At the r2SCAN+rVV10, corrected for spin-orbit coupling level, Ba3NiSb2O9 [P63mc] shows a calculated band gap Eg of 1.18 eV.

At the RPBE level, rhombohedral SnP2S6 [R3] shows a calculated band gap Eg of 1.26 eV. In the lab, it shows a band gap of 2.3 eV (layered rhombohedral R3, single crystal, UV-Vis-NIR transmission).